With r²SCAN, we obtain for GaV4S8 (F-43m) an average volume per atom of 17.6 Å³ per atom. Experimentally, it has a volume of 17.34 Å³/atom (diffraction).
Calculations on triclinic NaSi₃BO₈ (#2) with r²SCAN yield a unit-cell parameter a of 6.816 angstrom, a unit-cell parameter b of 7.184 angstrom, a lattice constant c of 7.437 angstrom, an α of 115.43 °, a β of 100.66 ° and an angle between the a and b axes of 107.00 °. In the lab, it shows a = 7.839, b = 12.373, c = 6.807 Å (triclinic feldspar, B ordered in T1o, single crystal, 300 K, C-1 setting, single-crystal X-ray diffraction, on the paper's own axes).
Calculations on orthorhombic Sn₂BaS₅ (#56) (at the r2SCAN+rVV10 geometry) with HSE06 yield a computed E_gap of 2.50 eV. As measured, Sn2BaS5 (orthorhombic) has a band gap of 2.35 eV (single crystal, approximate value).
Calculations on tetragonal Sn₂ZnSr₂OS₆ (#113) with vdW-DF2 yield an average volume per atom of 26.9 Å³ per atom.
Calculations on orthorhombic AgCs₂F₄ (#64) with MS2 yield a net magnetization of 0.14 μB per atom. Measurements on it find a saturation moment per atom of 0.1143 μB (K2NiF4-type layered perovskite, powder, 5 K, field-magnetization scan).
Calculations on trigonal Cr₂N (#162) with rVV10 yield a unit-cell parameter a of 4.802 angstrom and a lattice constant c of 4.501 angstrom. Measurements on it find a = 4.75, c = 4.43 Å.
With r2SCAN0, we obtain for UB4 (P4/mbm) an average volume per atom of 10.3 Å³ per atom. Measurements on it find a volume of 9.97 Å³/atom (diffraction).
With MS2, we obtain for cubic ZrB₁₂ (#225) an isotropic shear modulus of 228 GPa, a polycrystalline elastic modulus E of 522 GPa, a polycrystalline Poisson's ratio ν of 0.147, an elastic stiffness c11 of 478 GPa, an elastic stiffness c12 of 131 GPa and an elastic stiffness c13 of 131 GPa. Measurements on it find a C11 of 443 GPa (low-temperature measurement) and a C12 of 129 GPa (low-temperature measurement).